Simulation summary

Pt5CoGeSi5 in Pm, no. 6 / MACE-MPA-0 (machine-learned potential) / volume: 14.3 Å³/atom
B27 titanium monosilicide, +2% uniaxial strain along [100], other dimensions held / r2SCAN / calculated band gap: 0.00 eV [measured: unstrained TiSi (Pnma): band gap = 0 eV (metallic, no gap)]
Li3BIn in Pm-3m, on the lattice of Sc3BIn / MACE-MPA-0 (machine-learned potential) / shear modulus (Hill average): 7.17 GPa / Young's modulus (Hill average): 17.62 GPa / elastic constant C11: 40.18 GPa / elastic constant C12: -3.79 GPa / elastic constant C44: 2.58 GPa / Poisson's ratio (Hill average): 0.230
InVS2Se2 in Cm, +1.5% uniaxial strain along [001] / LDA / density of states within about 0.2 eV of the Fermi level: 0.324 states/eV per atom / spin polarisation near the Fermi level: 52.77 % / largest spin moment on one atom: 2.012 μB
HfGe2Si3N8 in Cm, +2.4% uniaxial strain along [001] / PET-OMat-S (machine-learned potential) / energy relative to the unstrained cell: 6.373 meV/atom / uniaxial stress, positive in tension: 8.166 GPa
Ba2TiSnO6 in P4/mmm / PBEsol+U / electron effective mass: 0.29 m_e
BaZrS3 in P63/mmc / PBEsol / volume: 24.3 Å³/atom
Ti2Hf2S7Se in Cm, no. 8 / PBE+rVV10L (remark: doubtful: the gap is so narrow that the bands may be crossed or inverted) / calculated smallest direct gap: 0.174 eV
MnCuKN2 in P-4m2, no. 115 / PBE / calculated band gap: 0.00 eV
ordered W0.25Mo0.75Ru3 in Pmm2, no. 25, -1% uniaxial strain along [001] / PET-OMat-S (machine-learned potential) / energy relative to the unstrained cell: 1.099 meV/atom / uniaxial stress, positive in tension: -2.436 GPa
CoCuSe2 in P3m1, no. 156 / PBEsol (remark: not the ground state) / calculated band gap: 0.00 eV
ZrSnSiO6 in P2, no. 3 / PBE / electron effective mass: 1.06 m_e
VNbTa2O10 in Pm, no. 6, -1.6% biaxial strain in the (001) plane / r2SCAN / longest distance from V to its first shell of neighbours: 2.058 Å / strain normal to the (001) plane: 1.389 %
D03 GaFe3, spins alternating (110) planes / PBEsol / density: 8.835 g/cm³ / mean distance to the nearest neighbour: 2.422 Å
Ir (iridium) / SCAN / density of states within about 0.2 eV of the Fermi level: 0.767 states/eV per atom / mean Fermi velocity: 9.030 10⁵ m/s / shear modulus (Hill average): 269.8 GPa / Young's modulus (Hill average): 663.0 GPa / elastic constant C11: 721.4 GPa / elastic constant C12: 250.6 GPa [measured: shear modulus = 214 GPa, Young's modulus = 524 GPa (annealed), C11 = 600 GPa (fcc, 298 K, adiabatic), C12 = 242 GPa (single crystal, 300 K)]
Co2Pt5NiSi8 in Cm, +2% uniaxial strain along [100] / r2SCAN / density of states within about 0.4 eV of the Fermi level: 0.254 states/eV per atom / energy relative to the unstrained cell: 3.644 meV/atom / uniaxial stress, positive in tension: 4.358 GPa
HfW2MoN4 in P-3m1 / PBE / density of states within about 0.2 eV of the Fermi level: 0.358 states/eV per atom
ordered CdSe0.5S0.5 in F-43m, no. 216 / SevenNet-0 (machine-learned potential) / formation energy: -0.63 eV/atom
ordered In0.5Ga0.5N in Pna21, no. 33 / PBE / energy relative to the R-3m structure: -385.6 meV/atom
NiAs-type palladium monoantimonide / MACE-MPA-0 (machine-learned potential) / volume: 21.1 Å³/atom [measured: volume = 20.10 Å³/atom (diffraction)]
SnCdF4 in R-3m, no. 166 / rev-vdW-DF2 / formation energy: -2.29 eV/atom
AlBiO3 in I4/mcm, no. 140 / HSE06@PBE / calculated band gap: 2.72 eV
BiCuOTe in P4/nmm, no. 129, +1% biaxial strain in the (100) plane / r2SCAN (remark: doubtful) / density of states within about 0.2 eV of the Fermi level: 0.051 states/eV per atom
NbTaLi2O6 in R-3, no. 148 / SevenNet-l3i5+D3(BJ) (machine-learned potential) / formation energy: -2.61 eV/atom